PBE run on monoclinic AgO finished: lattice constant a = 5.678 Å, lattice constant b = 3.755 Å, lattice constant c = 5.582 Å, density = 7.185 g/cm³, mean distance to the nearest neighbour = 2.073 Å, β of the conventional cell = 105.8 ° [measured: density = 7.44 g/cm³ (298 K)]
PBEsol run on Li2TaNbO6 (lithium tantalum niobium oxide) (P4/m, #83), at a pressure of 8 GPa finished: lattice constant a = 5.269 Å, lattice constant c = 3.873 Å, density = 5.926 g/cm³, mean distance to the nearest neighbour = 2.019 Å, shortest distance from Nb to its first shell of neighbours = 1.937 Å, longest distance from Nb to its first shell of neighbours = 1.955 Å
r2SCAN run on Nb-Ag compound NbAg (P4/nmm, #129), under biaxial strain of +0.5% in the (001) plane finished: lattice constant a = 3.439 Å, lattice constant c = 6.086 Å, density = 9.263 g/cm³, mean distance to the nearest neighbour = 2.795 Å, shortest distance from Ag to its first shell of neighbours = 2.815 Å, longest distance from Ag to its first shell of neighbours = 3.439 Å
PBE+U run on Mn3FeCr8O16 (manganese iron chromium oxide) (Cm, #8) finished: lattice constant a = 10.46 Å, lattice constant b = 6.096 Å, lattice constant c = 10.46 Å, β of the conventional cell = 108.8 °
PBEsol run on TaWSe4, sheet finished: lattice constant a = 3.357 Å, lattice constant b = 5.813 Å, mean distance to the nearest neighbour = 2.542 Å, height between the outermost atoms = 3.386 Å
PBEsol run on BiTaO4 (bismuth tantalum oxide) (I4_1/amd, #141), uniaxially strained by -1% along [001] finished: lattice constant a = 7.477 Å, lattice constant c = 6.696 Å, density = 8.055 g/cm³, mean distance to the nearest neighbour = 1.939 Å, shortest distance from O to its first shell of neighbours = 1.853 Å, longest distance from O to its first shell of neighbours = 1.853 Å [measured: unstrained BiTaO4 (phase not stated): density = 9.149 g/cm³ (from XRD lattice parameters)]
PBEsol run on BaLaBiCl8 (barium lanthanum bismuth chloride) (C2, #5) finished: lattice constant a = 8.584 Å, lattice constant b = 12.59 Å, lattice constant c = 5.360 Å, density = 4.536 g/cm³, mean distance to the nearest neighbour = 2.856 Å, β of the conventional cell = 103.6 °
PBEsol run on AlB2-type B2Nb (P6/mmm, #191), under biaxial strain of +1.2% in the (0001) plane finished: lattice constant a = 3.133 Å, lattice constant c = 3.255 Å, density = 6.872 g/cm³, mean distance to the nearest neighbour = 2.017 Å, shortest distance from B to its first shell of neighbours = 1.809 Å, longest distance from B to its first shell of neighbours = 1.809 Å [measured: unstrained B2Nb (P6/mmm): a = 3.112, c = 3.255 Å (polycrystal, X-ray diffraction); unstrained B2Nb (ε, hexagonal, P6/mmm): density = 7 g/cm³ (theoretical density)]